formula	symmetry	system	measured	method	remark	result
ordered Si0.5Ge0.5	I-4m2, No. 119	-	-	GFN1-xTB (tight binding)	-	volume per atom 18 Å3/atom
ordered MgS0.5Te0.5	P3m1, No. 156	ε_biax = +2.4% in the (11-20) plane, all other strains zero	-	SCAN	-	theoretical smallest valence-to-conduction band gap at the same k-point 1.827 eV
ordered Ge0.75Si0.25O2	R-3, No. 148	-	-	GW (G0W0 from PBEsol)	-	theoretical band-gap energy 3.4 eV
Mg2SeTe	R3m	-	-	LDA	-	heat of formation -1.0 eV atom⁻¹
In3GaPSb3	Pmm2	+1.5% biaxial strain in the (001) plane	-	PBEsol	-	energy difference ΔE with respect to the unstrained lattice 2.927 meV atom⁻¹; mean in-plane normal stress in the tension-positive convention 0.989 GPa
Pb2CGe	P-4m2, No. 115	-	-	PET-OMAD-S (machine-learned potential)	-	Voigt–Reuss–Hill shear modulus 17.51 GPa; E_Hill 47.63 GPa; stiffness matrix element C11 80.14 GPa; stiffness matrix element C12 43.79 GPa; stiffness matrix element C13 48.33 GPa; stiffness matrix element C33 70.57 GPa
Au3Cu5O4	C2, No. 5	-	-	r2SCAN	-	volume per atom 15 Å3/atom
HfZr2NbO8	P-4m2, No. 115	-3% isotropic strain within the (110) plane	-	PBEsol	-	energy difference ΔE with respect to the unstrained lattice 29.02 meV atom⁻¹; mean in-plane normal stress in the tension-positive convention -15.02 GPa
Sr2HfRuO6	C2/m, No. 12	-	-	PBE	-	electronic density of states near the Fermi level (within about 0.2 eV) 0.282 states/eV per atom; spin polarisation near the Fermi level -98.91 %; maximum site-projected spin moment 1.401 Bohr magnetons
Hf3SnO8	P-4m2, No. 115	-	-	GW (G0W0 from PBE)	-	theoretical band-gap energy 4.0 eV
SnSeTe	P3m1, No. 156	using the PtSeTe cell parameters	-	PBE+D3(BJ)	-	electronic density of states near the Fermi level (within about 0.2 eV) 0.371 states/eV per atom
Cd3S2Se	P2/m	-0.8% biaxial strain in the (001) plane	-	PBEsol	-	volume per atom 20 Å3/atom
ordered In0.5Sc0.5N	P3m1, No. 156	-	-	SevenNet-0 (machine-learned potential)	-	K0 135 GPa
YScGa4N6	Cm, No. 8	+0.8% isotropic strain within the (100) plane	-	PBEsol	-	harmonic mean of the directional hole effective masses 1.377 m0; energy difference ΔE with respect to the unstrained lattice 1.076 meV atom⁻¹; mean in-plane normal stress in the tension-positive convention 1.755 GPa
SrMgGe	F-43m, No. 216	-	-	vdW-DF-cx	-	volume per atom 29 Å3/atom
LaB6	Pm-3m, No. 221	-	formation enthalpy -400.4 kJ/mol (298 K, solution calorimetry in Pt)	r²SCAN+rVV10	-	heat of formation -0.6 eV atom⁻¹
ordered Sn0.5Ge0.5Te	R-3m, No. 166	+3.6% isotropic strain within the (0001) plane	-	PBE+SOC	-	theoretical band-gap energy 0.0 eV
gray antimony (Sb)	-	-	volume 29.99 Å³/atom (78 K, diffraction)	r2SCAN	-	volume per atom 31 Å3/atom
PbNb2O6	R3	-	PbNb2O6 (R3m): volume 13.62 Å³/atom (diffraction)	PBEsol	-	volume per atom 13 Å3/atom
Be3In	P-6m2	-	-	r2SCAN	-	heat of formation 0.7 eV atom⁻¹
ordered Cd0.25Zn0.75O	Cm, No. 8	uniaxial [100] strain of -1%	-	PET-OMAD-S+D3(BJ) (machine-learned potential)	-	energy difference ΔE with respect to the unstrained lattice 0.308 meV atom⁻¹; applied uniaxial stress (σ > 0 for tension) -0.791 GPa
Cd2MnO4	Fmmm, No. 69	under 2.5 GPa	-	PBEsol	-	total magnetic moment per atom 0.0 μ_B/atom
ordered W0.25Mo0.75S0.75Se1.25	P3m1, No. 156	-	-	GFN1-xTB (tight binding)	doubtful: it relaxed to a cell whose proportions differ from the given one's by over 8%	harmonic mean of the directional hole effective masses 0.857 m0
ZrN	P63/mmc	-1.5% biaxial strain in the (0001) plane	-	r2SCAN	-	electronic density of states near the Fermi level (within about 0.2 eV) 0.276 states/eV per atom